Q: What does r2SCAN0 give for Ga7Rh8RuF48 [R-3, No. 148] (remark: the magnetic order is undecided)?
A: The magnetic moment is 0.0 μB/atom.

Q: What does r2SCAN meta-GGA give for BaAg2Au3 [Cmcm]?
A: The volume per atom is 24 A^3/atom.

Q: What does r2SCAN meta-GGA give for Pd5Te6 [C2/m, No. 12] (remark: with most of the surface rearranged)?
A: The elongation ratio of the Wulff shape is 1.11, the Wulff area fraction of the main facet family is 31 % and the equilibrium crystal shape (ECS) sphericity Ψ is 0.91.

Task: estimate the r2SCAN meta-GGA result for the (210) surface of CdZn3Se4 [P-43m].
Answer: specific surface energy 0.5 J/m^2

Q: What does r2SCAN meta-GGA give for a (26-1)-oriented surface of Zr2Ni7 [C2/m, No. 12] (no spin)?
A: The specific surface energy is 2.4 J/m^2.

Task: estimate the r2SCAN meta-GGA result for Nb2Tc [I4/mmm, No. 139].
Answer: shear modulus G 100 GPa and modulus of elasticity 261 GPa

Task: estimate the r2SCAN+rVV10 result for Cd2ZnTe3 [Cc] (remark: no self-trapped carrier was found).
Answer: self-trapped hole (STH) binding energy 0.00 eV

Q: What does r2SCAN meta-GGA give for Nd63Sc [Fm-3m, No. 225]?
A: The volume per atom is 35 A^3/atom.

Q: What does r2SCAN meta-GGA give for interstitial I (I_i) in Ca2Pd9As3 [C2/c, No. 15]?
A: The I–host binding energy for a single guest atom is -2.01 eV, the ΔV on adding one I atom is 36.8 Å^3 and the difference in total cell magnetic moment (with minus without one interstitial I atom) is 0.00 μ_B.

Q: What does r2SCAN+rVV10 give for a neutral Mg-site vacancy (V_Mg) in MgHgSe2 [Pmn21, No. 31]?
A: The change in net magnetic moment per vacancy is 0.00 μ_B.

Q: What does r2SCAN meta-GGA give for interstitial Fe (Fe_i) in Pt13B2 [P-1, No. 2] (remark: with the framework broken)?
A: The Fe–host binding energy for a single guest atom is -1.28 eV.

Q: What does r2SCAN meta-GGA give for a (110)-oriented surface of Fe2Co5Ge [Pbam, No. 55]?
A: The vacuum work function is 4.5 eV.

Task: estimate the r2SCAN meta-GGA result for Hf6NiAl2 [P-62m, No. 189].
Answer: magnetic moment 0.0 μB/atom

Q: What does r2SCAN meta-GGA give for a (201)-oriented surface of In4SiS4 [Pa-3, No. 205]?
A: The specific surface energy is 0.7 J/m^2.

Task: estimate the r2SCAN+rVV10 result for Ag2AlBS4 [I-4, No. 82].
Answer: crystal density 4.30 g/cm^3, decomposition energy ΔEd (compound minus competing phases) 17 meV atom⁻¹ and atomization energy per atom 4.20 eV per atom

Task: estimate the HSE06 hybrid DFT result for 3R-MoS2 [R3m].
Answer: theoretical Eg (direct) 2.14 eV and theoretical SOC-corrected band gap 1.41 eV

Task: estimate the r2SCAN+rVV10 result for a (110)-oriented surface of TaCu [P4/nmm, No. 129].
Answer: vacuum work function 4.9 eV

Task: estimate the HSE06 hybrid DFT result for Mg2Al2Te2S3 [P-3m1].
Answer: theoretical band-gap energy 3.0 eV

Q: What does the study of adsorption in HSE06 (starting from r2SCAN+rVV10's structures) give for a (11-20)-oriented surface of Bi3SbTe6 [R3m, No. 160] (slab: large)?
A: The E_ads of CO (HSE06) is -0.03 eV.

Q: What does r2SCAN+rVV10 give for LiEu2Mg [P4/mmm, No. 123]?
A: The elongation ratio of the Wulff shape is 1, the flatness of the Wulff construction is 1.14, the Wulff-shape surface energy Σγ_hkl A_hkl/ΣA_hkl is 0.658 J/m^2, the energy of formation of a 5 nm nanocrystal is 0.147 eV per atom and the equilibrium crystal shape (ECS) sphericity Ψ is 0.96.

Q: What does G0W0 with spin-orbit coupling give for AgCdGaTe3 [C2221, No. 20]?
A: The theoretical band-gap energy is 1.1 eV.

Task: estimate the r2SCAN+rVV10 result for B8 BaO.
Answer: volume per atom 20 A^3/atom

Q: What does r2SCAN+rVV10 give for a (0001)-oriented surface of hcp Lu?
A: The vacuum work function is 3.6 eV.
Measurements on Lu (P63/mmc) find a work function of 3.3 eV (experimental value quoted from Michaelson's 1977 compilation).

Task: estimate the r2SCAN+rVV10 result for the (201) surface of YSc3P4 [Cmmm].
Answer: specific surface energy 1.0 J/m^2

Q: What does r2SCAN+rVV10 give for La3BiTe2 [Cmmm]?
A: The bulk elastic modulus is 58 GPa.

Task: estimate the r2SCAN meta-GGA result for CaNbO3 [Pnma].
Answer: elongation ratio of the Wulff shape 1.06, flatness of the Wulff construction 1.03, Wulff area fraction of the main facet family 24 %, Wulff-shape surface energy Σγ_hkl A_hkl/ΣA_hkl 1.354 J/m^2, energy of formation of a 5 nm nanocrystal -2.931 eV per atom and equilibrium crystal shape (ECS) sphericity Ψ 0.96

Task: estimate the r2SCAN+rVV10 result for Ti2AlN [P63/mmc].
Answer: formation energy -1.3 eV per atom

Task: estimate the G0W0 with spin-orbit coupling result for NbVO5 [Pnma, No. 62].
Answer: theoretical band-gap energy 3.5 eV

Task: estimate the r2SCAN meta-GGA result for Pt2TiSi [Pnma].
Answer: crystal density 12.74 g/cm^3, decomposition energy ΔEd (compound minus competing phases) 80 meV atom⁻¹, atomization energy per atom 6.09 eV per atom and D(EF) 0.35 per eV per atom

Q: What does HSE06+D3 give for InAsO3 [R3m]?
A: The formation energy is -1.4 eV per atom.

Task: estimate the the study of a defect (r2SCAN, against HSE06's band edges) result for interstitial Na in zinc-blende CdTe [F-43m].
Answer: defect formation enthalpy at mid-gap EF under the growth conditions most favourable to the defect 0.10 eV and interstitial E_f at EF = Eg/2 (elemental chemical potential) -1.05 eV

Task: estimate the evGW0 result for GaAlAsP [R3m, No. 160].
Answer: theoretical band-gap energy 2.5 eV